Simulation summary

MACE-MPA-0 (machine-learned potential) predicts that NbTiO4 [I-4m2] has a volume of 12.5 Å³/atom.
Experiment gives MoS2 (R3m) a volume of 17.68 Å³/atom (diffraction). LDA predicts that 3R-MoS2 [R3m] has a volume of 16.9 Å³/atom.
MACE-MPA-0+D3(BJ) (machine-learned potential) predicts that SnS2 [Fd-3m] has a volume of 22.7 Å³/atom.
Stillinger-Weber (force field) predicts that Hg5CdSe3S3 [Pm] has a volume of 26.5 Å³/atom.
PBEsol predicts that K6CTe [C2/m] (remark: doubtful) has a volume of 45.4 Å³/atom.
PET-OMat-S (machine-learned potential) gives WK2Cl6 [Fm-3m] a volume of 28.3 Å³/atom.
rigid-ion Morse (force field) gives TiZrO4 [I-4m2] a volume of 12.9 Å³/atom.
In experiments on CsH2PO4 (P21/m), the volume is 14.67 Å³/atom (diffraction). PBEsol gives CsH2PO4 [P21/m] a volume of 14.0 Å³/atom.
AM05 predicts that Hf2SnBaO6 [Amm2] has a volume of 14.3 Å³/atom.
PET-OMat-S+D3(BJ) (machine-learned potential) predicts that ZrS2 [P-3m1] has a volume of 21.8 Å³/atom.
PET-OMat-S (machine-learned potential) predicts that Ti2ZrN3 [P-3m1] has a volume of 10.5 Å³/atom.
Measurements on TiNI (Pmmn) find a volume of 20.68 Å³/atom (diffraction). PBE+D3(BJ) gives FeOCl-type TiNI a volume of 20.4 Å³/atom.
MACE-MPA-0 (machine-learned potential) gives InSc2YN4 [C2/m] a volume of 12.7 Å³/atom.
Experimentally, LaC2 (I4/mmm) has a volume of 16.95 Å³/atom (diffraction). SevenNet-0 (machine-learned potential) predicts that LaC2 [Fmmm] has a volume of 17.1 Å³/atom.
PBE gives NbZrN2 [P-6m2] a volume of 11.4 Å³/atom.
r2SCAN predicts that HfGeSnSiO8 [I-4m2] has a volume of 11.1 Å³/atom.